First-principles data

compound & symmetry & case & functional & remark & calculated Eg (direct) [eV] & measured \\
\hline
δ-H3AlO3 & - & +1% isotropic strain within the (001) plane & DFT (PBE) & - & 5.608 & - \\
InAl3O6 & Cm & +1% biaxial strain in the (001) plane, other dimensions held & PW91 & - & 3.175 & - \\
ordered Sb2Se1.5Te1.5 & - & isolated sheet, under an in-plane biaxial strain of +1.5% & DFT (PBE) & - & 0.588 & - \\
W2MoS3Se3 & Cm, #8 & -1.6% isotropic strain within the (001) plane & optB88-vdW & - & 1.590 & - \\
GeSi3C4 & P3m1 & on the lattice of PbSi3C4 & PBEsol+SOC & - & 3.108 & - \\
calcium magnesium rubidium fluoride CaMgRb2F6 & Fm-3m, #225 & under uniaxial strain of +1% in the [001] direction & DFT (PBEsol) & - & 6.548 & - \\
ordered Cd0.75Zn0.25Se & Pm, #6 & ε = +2.4% along [100], all other strain components zero & MS2 & - & 0.896 & - \\
B2NP & Cmm2 & - & GFN1-xTB (tight binding) & - & 1.196 & - \\
InGa2AlAs4 & R3m & - & PBE0+D3(BJ) & - & 1.391 & - \\
K4Li2AsP & Amm2, #38 & -1.5% isotropic strain within the (001) plane & HSE06@PBE & - & 1.694 & - \\
lead hafnium titanium oxide Pb2HfTiO6 & Pmm2, #25 & under uniaxial strain of -0.75% in the [010] direction & RPBE & - & 2.432 & - \\
Li2PbGeS4 & I-4, #82 & (001) biaxial strain, ε∥ = -3%, ε⊥ = 0 & hybrid DFT (HSE06) & - & 2.502 & - \\
cubic BaTiO3 & Pm-3m & - & GW (G0W0@LDA) & - & 3.188 & band gap = 3.41 eV (thermal gap from high-temperature equilibrium conductivity (above 600 C), conductivity minimum vs PO2) \\
marcasite-type FeSe2 & - & - & DFT (PBEsol) & doubtful & 0.862 & - \\
cubic perovskite PbHfO3 & - & - & hybrid DFT (HSE06) & - & 3.476 & PbHfO3 (perovskite, Pbam): band gap = 3.4 eV (optical measurement) \\
ordered Hf0.5Zr0.5O2 & P21, #4 & - & revPBE & - & 3.875 & - \\